Simulation summary

## AuTa4 (No. 69)
DFT (LDA) results
mean density of states in a window of roughly ±0.4 eV centred on EF: 0.937 states/eV per atom

## AlLiTe2 (No. 140)
DFT (LDA) results
volume per atom: 25.3 Å³ per atom

## F2OSe (No. 29)
r²SCAN0 results
calculated band gap: 6.60 eV

## AlGaIn2Te4 (No. 8)
revTPSS results
remark: doubtful: it includes the strain energy of another functional's geometry
formation energy: -0.29 eV/atom

## MgSnBr6 (R-3)
DFT (r2SCAN) results
remark: without LO-TO splitting
highest-frequency Γ mode without LO–TO splitting: 221 1/cm

## NbNi3 (No. 59), +2% uniaxial strain parallel to [010]
DFT (r2SCAN) results
lattice constant a: 4.197 Å
cell length b: 5.166 Å
c lattice constant: 4.480 Å
mass density: 9.197 g/cm^3
avg. NN distance rNN: 2.512 Å
distance from nickel to the closest atom in its first coordination shell: 2.497 Å
experiment: NbNi3 (Pmmn): a = 4.25, b = 5.11, c = 4.54 Å (diffraction, on the paper's own axes)

## HfP4Ti3 (No. 221)
DFT (LDA) results
formation energy: -1.21 eV/atom

## BaFeO3 (No. 221), under biaxial strain of -2.25% in the (001) plane, other dimensions fixed
LDA+U results
net spin moment: 0.80 μ_B/atom
experiment: unstrained BaFeO3 (cubic perovskite, Pm-3m): saturation moment per atom = 0.7 μB (powder, in a saturating field, magnetisation)

## Cs2HgNa2Sb2 (No. 166), lattice parameters set to Cs2Na2HgAs2 values
PET-OMat-S+D3(BJ) (machine-learned potential) results
remark: without LO-TO splitting
highest-frequency Γ mode without LO–TO splitting: 218 1/cm

## delta′-NTi2, -1% (100) biaxial strain
DFT (r2SCAN) results
volume per atom: 12.4 Å³ per atom
experiment: unstrained NTi2 (I41/amd): volume = 12.58 Å³/atom (diffraction)

## Rb2LaBiTe2S2 (P2/m)
BLYP results
directional harmonic mean hole mass ⟨1/mh*⟩⁻¹: 0.382 m_e

## AsBr2CaClPb2 (No. 123)
DFT (LDA) results
remark: doubtful
lowest optical phonon frequency at Γ (imaginary shown as negative): -39.44 1/cm

## Rb2TeO3 (P321), -1.5% biaxial strain in the (0001) plane
HISS results
calculated band gap: 5.33 eV

## GaInLi2Se4 (No. 82)
DFT-PBEsol results
B0: 36 GPa

## CHfNTi (No. 160), lattice parameters set to VTiCN values
vdW-DF2 results
calculated band gap: 0.00 eV

## Sn2Mn2S3Te (Pm)
MACE-MPA-0 (machine-learned potential) results
formation energy: -0.37 eV/atom

## CdPSb (No. 5), +1% uniaxial strain parallel to [100]
DFT (r2SCAN) results
remark: without LO-TO splitting
highest-frequency Γ mode without LO–TO splitting: 419 1/cm

## La2O6PbSn (No. 146)
DFT-PBEsol results
lowest optical phonon frequency at Γ (imaginary shown as negative): 84.14 1/cm
orientationally averaged electronic relative permittivity εr,∞: 5.229
mean long-wavelength refractive index: 2.287
birefringence (ne − no): -0.054

## CdLaYZn (No. 99)
DFT-PBEsol results
lowest optical phonon frequency at Γ (imaginary shown as negative): 83.66 1/cm

## Ba3S8Sn2Sr (No. 5)
WC results
remark: doubtful: it includes the strain energy of another functional's geometry
formation energy: -1.46 eV/atom

## AlAs2Ga3P2 (No. 25)
hybrid DFT (HSE06) results
calculated minimum direct band gap: 2.113 eV

## AgCuSi (No. 187)
DFT (LDA) results
mean density of states in a window of roughly ±0.2 eV centred on EF: 0.293 states/eV per atom
average Fermi velocity: 8.102 10⁵ m/s

## Cd4MgS2Se3 (No. 44)
DFT-PBEsol results
remark: doubtful
low-frequency dielectric constant: 9.8

## Be2HgMgTe4 (No. 111)
MACE-MPA-0 (machine-learned potential) results
ΘD (elastic): 213.5 K

## Mg2La2Ag2Si3Ge (C2)
r²SCAN+SOC results
volume per atom: 20.7 Å³ per atom

## AlHf2Nb (No. 123)
DFT (r2SCAN) results
formation energy: -0.22 eV/atom

## AgCu7S4 (No. 8)
r²SCAN+D3(BJ) results
volume per atom: 14.8 Å³ per atom

## O (Cmcm), at 1.5 GPa
r²SCAN+D3(BJ) results
c lattice constant: 2.982 Å
mass density: 2.484 g/cm^3
experiment: O2 (solid) at ambient pressure: density = 1.512 g/cm³ (30 K)

## Te (No. 76)
BEEF-vdW results
volume per atom: 40.2 Å³ per atom
experiment: Te (P3121): volume = 33.99 Å³/atom (diffraction)

## GaNiTa (No. 216), under biaxial strain of +2% in the (001) plane, other dimensions fixed
hybrid DFT (HSE06) results
avg. NN distance rNN: 2.499 Å
distance from gallium to the closest atom in its first coordination shell: 2.499 Å
distance from gallium to the furthest atom in its first coordination sphere: 2.499 Å

## CGe3Si6 (No. 8), -1.5% uniaxial strain parallel to [001]
DFT (r2SCAN) results
distance from carbon to the furthest atom in its first coordination sphere: 2.168 Å
average lateral strain: 0.260 %

## AsGa6P3Sb2 (No. 156)
PET-OMAD-S (machine-learned potential) results
remark: without LO-TO splitting
highest-frequency Γ mode without LO–TO splitting: 356 1/cm